We ran MACE-MPA-0+D3(BJ) (machine-learned potential) on B3P2As (space group I-4m2) (-1% uniaxial strain along [100]) (remark: without LO-TO splitting) and found that its highest optical phonon frequency at Γ is 606 cm-1.
We ran LDA on CuSe (copper selenide) (space group P4₂/mmc) and found that its average DOS within approximately ±0.2 eV of the Fermi level is 0.355 states/eV per atom and its mean Fermi speed is 7.327 10⁵ m/s.
We ran PBE on VTa₂Si₆ (vanadium tantalum silicide) (space group Fmmm) and found that its mass density is 7.521 g/cc, its average nearest-neighbor distance is 2.631 Å, its a is 4.602 Å, its b-axis length is 8.102 Å, its c is 13.77 Å and its mean Ta-site bond distance (CN = 10) is 2.682 Å.
We ran HSE06@PBE on wurtzite ZnO (ε_[112̄0] = -1%, uniaxial) and found that its theoretical direct gap E_g,dir is 2.429 eV. In experiments on unstrained ZnO (wurtzite, P63mc), the band gap is 3.37 eV (bulk).
When CuCdGaO3 (space group P3m1) is calculated with MACE-MPA-0 (machine-learned potential), the volume per atom is 12 A^3/atom.
We ran LDA on ScZrH₄ (scandium zirconium hydride) (space group R3̄m) (remark: doubtful: it includes the strain energy of another functional's geometry) and found that its E_form is -0.8 eV atom⁻¹.
When Fe3Al (space group Fm-3m) (at 10 GPa) is calculated with MEAM (force field), the minimum optical phonon frequency ω_min at the Γ point (imaginary modes negative) is 255.0 cm-1.
When Zn₇S₄Se₃ (space group R3m) ((0001)-plane biaxial strain: -0.8%) is calculated with r2SCAN, the electron effective mass m* is 0.17 mₑ.
When Ca₂In₂O₅ (calcium indium oxide) (space group Ima2) is calculated with PBE, the E_form is -2.1 eV atom⁻¹.
When O (space group P3₂21) is calculated with r2SCAN+D3(BJ), the hole eff. mass (directional harmonic avg.) is 3.217 mₑ.
We ran CHGNet 0.3.0 (machine-learned potential) on austenite (Fe) (remark: not the ground state) and found that its volume per atom is 11 A^3/atom. Experimentally, it has a volume of 11.58 Å³/atom (diffraction).
When the Hf-Lu compound HfLu (space group P6̄m2) (same cell size and shape as HfZr) is calculated with MS2, the average DOS within approximately ±0.2 eV of the Fermi level is 1.181 states/eV per atom and the mean Fermi speed is 2.958 10⁵ m/s.
When TaNbV₂O₁₀ (tantalum niobium vanadium oxide) (space group Pm) (ε_[010] = +1%, uniaxial) is calculated with revPBE, the theoretical band gap is 1.4 eV.
When La₃TiO₆ (lanthanum titanium oxide) (space group P6̄2m) is calculated with WC, the E_form is -3.2 eV atom⁻¹.
When TaVN₂ (tantalum vanadium nitride) (space group Pmm2) is calculated with r2SCAN, the theoretical band gap is 0.0 eV.
We ran PBEsol on Zr₂Hf₃C₄N (space group Cm) and found that its average DOS within approximately ±0.2 eV of the Fermi level is 0.166 states/eV per atom.
When the Li-Mg compound LiMg (space group P6̄m2) ((101̄0)-plane biaxial strain: -0.75%) is calculated with CHGNet 0.3.0 (machine-learned potential), the strain energy per atom is 0.272 meV per atom and the avg. in-plane stress (+ = tension) is -0.291 GPa.
When AgSrSF (space group P4/nmm) (ε_[001] = -3.6%, uniaxial) is calculated with HSE06@PBE, the theoretical band gap is 2.4 eV.
We ran PBEsol on rock-salt YSb (space group Fm3̄m) and found that its Poisson's ratio ν_H in the Hill approximation is 0.264, its longitudinal acoustic velocity (polycrystalline average) is 4.338 km s⁻¹, its v_t (polycrystal) is 2.457 km s⁻¹ and its Θ_D (elastic) is 266.0 K.
We ran optB88-vdW on NbTi₂CN₂ (space group Imm2) (same cell size and shape as Zr₂NbCN₂) and found that its average DOS within approximately ±0.2 eV of the Fermi level is 0.449 states/eV per atom.
We ran LAK on Ga₄Al₃As₇ (gallium aluminum arsenide) (space group R3m) (ordering with R3m symmetry, 43% of pairs unlike) (remark: doubtful: it includes the strain energy of another functional's geometry) and found that its ΔE relative to the R3m ordered structure (14% unlike pairs) is 0.844 meV per atom.
When AlN (space group P-6m2) is calculated with GW (G₀W₀@PBE), the theoretical direct gap E_g,dir is 2.849 eV. In the lab, AlN (F-43m) shows a smallest direct gap of 5.93 eV (film, spectroscopic ellipsometry).
When the Ba-Mn-Sn compound BaMnSn₂ (space group I4/mmm) is calculated with r2SCAN, the volume per atom is 32 A^3/atom.
When 4H-SiC (space group P6₃mc) ((112̄0)-plane biaxial strain: -1%) is calculated with PBEsol (remark: without LO-TO splitting), the highest optical phonon frequency at Γ is 926 cm-1. In the lab, unstrained SiC (3C (zinc blende), F-43m) shows a highest zone-centre phonon of 797.5 cm⁻¹ (292 K, FTIR reflectance).